With PBE, we obtain for Ho2FeSi2 in C2/m a unit-cell parameter a of 10.44 Å, a unit-cell edge length b of 4.124 Å, a unit cell dimension c of 9.915 Å and a conventional unit-cell parameter β of 119.3 °. Calculations on SnPtS₄ in P-3m1, trigonal (-1% biaxial strain in the (0001) plane) with PBE+D3(BJ) yield a unit-cell parameter a of 3.578 Å, a unit cell dimension c of 10.81 Å, a crystal density of 6.123 g/cc, a mean nearest-neighbour distance of 2.476 Å, a shortest Pt nearest-neighbour distance of 2.393 Å and a longest Pt bond length in the first coordination shell of 2.393 Å. With PBE, we obtain for Cd₄SeTe₃ in R3m, rhombohedral (at 6 GPa) a unit-cell parameter a of 4.433 Å, a unit cell dimension c of 43.36 Å, a crystal density of 6.153 g/cc, a mean nearest-neighbour distance of 2.692 Å, a shortest Te nearest-neighbour distance of 2.742 Å and a longest Te bond length in the first coordination shell of 2.766 Å. With PBEsol, we obtain for LuScSi2O7 in C2 (-1.6% biaxial strain in the (010) plane) a unit-cell parameter a of 6.489 Å, a unit-cell edge length b of 8.772 Å, a unit cell dimension c of 4.627 Å, a crystal density of 5.005 g/cc, a mean nearest-neighbour distance of 1.720 Å and a shortest Si nearest-neighbour distance of 1.621 Å. Calculations on HfZrTi₂O₈ in C222, orthorhombic with PBEsol yield a unit-cell parameter a of 5.491 Å, a unit-cell edge length b of 10.09 Å, a unit cell dimension c of 5.491 Å, a crystal density of 5.389 g/cc, a mean nearest-neighbour distance of 1.979 Å and a shortest Ti nearest-neighbour distance of 1.967 Å. Calculations on Hf₄Zr₃C₃N₄ in I4mm, tetragonal with PBE yield a unit-cell parameter a of 3.261 Å, a unit cell dimension c of 32.32 Å, a crystal density of 10.43 g/cc, a mean nearest-neighbour distance of 2.288 Å, a shortest C nearest-neighbour distance of 2.264 Å and a longest C bond length in the first coordination shell of 2.320 Å. Calculations on WPt in P4/mmm, tetragonal (-3% uniaxial strain along [110]) with PBE yield a unit-cell parameter a of 2.722 Å, a unit cell dimension c of 4.182 Å, a crystal density of 20.32 g/cc, a mean nearest-neighbour distance of 2.722 Å, a shortest Pt nearest-neighbour distance of 2.722 Å and a longest Pt bond length in the first coordination shell of 2.873 Å. Calculations on SrRuO₃ in I4/mcm, tetragonal (+2% uniaxial strain along [110]) with PBE yield a unit-cell parameter a of 5.607 Å, a unit cell dimension c of 7.990 Å, a crystal density of 6.259 g/cc, a mean nearest-neighbour distance of 2.118 Å, a shortest O nearest-neighbour distance of 1.993 Å and a longest O bond length in the first coordination shell of 2.035 Å. Experimentally, unstrained SrRuO3 (orthorhombic perovskite, Pnma) has a density of 6518 kg/m³. With PBEsol, we obtain for HfGeSi₂O₈ in Imm2, orthorhombic (+2% biaxial strain in the (001) plane) a unit-cell parameter a of 6.290 Å, a unit-cell edge length b of 6.523 Å, a unit cell dimension c of 5.743 Å, a crystal density of 6.135 g/cc, a mean nearest-neighbour distance of 1.817 Å and a shortest Si nearest-neighbour distance of 1.755 Å. Calculations on MgZn3S4 in P3m1 (-1.5% biaxial strain in the (0001) plane) with PBEsol yield a unit-cell parameter a of 3.774 Å, a unit cell dimension c of 12.72 Å, a crystal density of 3.690 g/cc, a mean nearest-neighbour distance of 2.322 Å, a shortest Mg nearest-neighbour distance of 2.379 Å and a longest Mg bond length in the first coordination shell of 2.450 Å. Calculations on ScB₃N₄ in Imm2, orthorhombic (at 3 GPa) with rev-vdW-DF2 yield a unit-cell parameter a of 2.630 Å, a unit-cell edge length b of 9.611 Å, a unit cell dimension c of 5.318 Å, a crystal density of 3.296 g/cc and a mean nearest-neighbour distance of 1.523 Å. Calculations on ilmenite-type ZnGeO₃ in R-3, rhombohedral with PBEsol yield a unit-cell parameter a of 4.982 Å, a unit cell dimension c of 13.83 Å, a crystal density of 6.235 g/cc and a mean nearest-neighbour distance of 1.903 Å. When ZnGeO3 (R-3) is measured, a = 4.957, c = 13.86 Å (ilmenite type, high-pressure phase). With PBE, we obtain for In₃Ga₃As₅Sb in Pm, monoclinic a unit-cell parameter a of 7.426 Å, a unit-cell edge length b of 4.276 Å, a unit cell dimension c of 10.46 Å, a crystal density of 5.248 g/cc, a mean nearest-neighbour distance of 2.570 Å and a conventional unit-cell parameter β of 90.41 °. With PBEsol, we obtain for Li2CuCl3 in P-3m1 (at 9 GPa) a unit-cell parameter a of 3.417 Å, a unit cell dimension c of 8.239 Å, a crystal density of 3.664 g/cc, a mean nearest-neighbour distance of 2.400 Å, a shortest Cu nearest-neighbour distance of 2.416 Å and a longest Cu bond length in the first coordination shell of 2.416 Å. With PBEsol, we obtain for orthorhombic tridymite (SiO2) in C2221 (+1.5% biaxial strain in the (001) plane) a unit-cell parameter a of 5.075 Å, a unit-cell edge length b of 9.015 Å, a unit cell dimension c of 8.323 Å, a crystal density of 2.096 g/cc, a mean nearest-neighbour distance of 1.615 Å and a shortest Si nearest-neighbour distance of 1.610 Å. Measurements on SiO2 (C2221) find a = 5.034, b = 8.755, c = 8.212 Å (diffraction, on the paper's own axes). Measurements on unstrained SiO2 (α-tridymite, C2221) find a density of 2.26 g/cm³ (natural mineral). Calculations on MgSi₂ in R-3m, rhombohedral with PBEsol yield a unit-cell parameter a of 3.717 Å, a unit cell dimension c of 14.27 Å, a crystal density of 2.348 g/cc, a mean nearest-neighbour distance of 2.533 Å, a shortest Si nearest-neighbour distance of 2.378 Å and a longest Si bond length in the first coordination shell of 2.378 Å. With PBEsol, we obtain for MgZnSiO₄ in Imma, orthorhombic (+1.2% uniaxial strain along [001]) a unit-cell parameter a of 5.686 Å, a unit-cell edge length b of 5.761 Å, a unit cell dimension c of 8.210 Å, a crystal density of 4.489 g/cc, a mean nearest-neighbour distance of 1.787 Å and a shortest O nearest-neighbour distance of 1.669 Å. Calculations on Fe2PtPd3Ni2 in Amm2 (+3.6% uniaxial strain along [010]) with PBEsol yield a unit-cell parameter a of 3.604 Å, a unit-cell edge length b of 7.803 Å, a unit cell dimension c of 7.476 Å, a crystal density of 11.75 g/cc, a mean nearest-neighbour distance of 2.558 Å and a shortest Pd nearest-neighbour distance of 2.563 Å. With PBE, we obtain for Mn₂PCl in R-3m, rhombohedral a unit-cell parameter a of 3.704 Å, a unit cell dimension c of 18.03 Å, a crystal density of 4.099 g/cc, a mean nearest-neighbour distance of 2.513 Å, a shortest P nearest-neighbour distance of 2.388 Å and a longest P bond length in the first coordination shell of 2.388 Å. With PBEsol, we obtain for Ta₂NbMoC₄ in C2/m, monoclinic a unit-cell parameter a of 10.35 Å, a unit-cell edge length b of 3.118 Å, a unit cell dimension c of 5.423 Å, a crystal density of 11.54 g/cc, a mean nearest-neighbour distance of 2.191 Å and a conventional unit-cell parameter β of 100.0 °. Calculations on MoReS₄ in Cm, monoclinic (+2.4% uniaxial strain along [010]) with PBE+D3(BJ) yield a unit-cell parameter a of 12.03 Å, a unit-cell edge length b of 3.194 Å, a unit cell dimension c of 5.429 Å, a crystal density of 6.602 g/cc, a mean nearest-neighbour distance of 2.386 Å and a shortest S nearest-neighbour distance of 2.365 Å. Calculations on CaCu2O2 in I41/amd (at 5 GPa) with PBE yield a unit-cell parameter a of 5.172 Å, a unit cell dimension c of 9.571 Å, a crystal density of 5.167 g/cc, a mean nearest-neighbour distance of 1.936 Å, a shortest Cu nearest-neighbour distance of 1.856 Å and a longest Cu bond length in the first coordination shell of 1.856 Å. Calculations on Ge₂N₂O in Cmc2₁, orthorhombic with PBEsol yield a unit-cell parameter a of 9.343 Å, a unit-cell edge length b of 5.782 Å, a unit cell dimension c of 5.127 Å, a crystal density of 4.539 g/cc and a longest Ge bond length in the first coordination shell of 1.836 Å. Experimentally, Ge2N2O (Cmc21) has a = 9.312, b = 5.755, c = 5.105 Å (time-of-flight neutron diffraction, on the paper's own axes). Calculations on Sr₂TiHfO₆ in Amm2, orthorhombic with PBE yield a unit-cell parameter a of 8.001 Å, a unit-cell edge length b of 5.765 Å, a unit cell dimension c of 5.820 Å, a crystal density of 6.156 g/cc, a mean nearest-neighbour distance of 2.087 Å and a shortest Sr nearest-neighbour distance of 2.667 Å.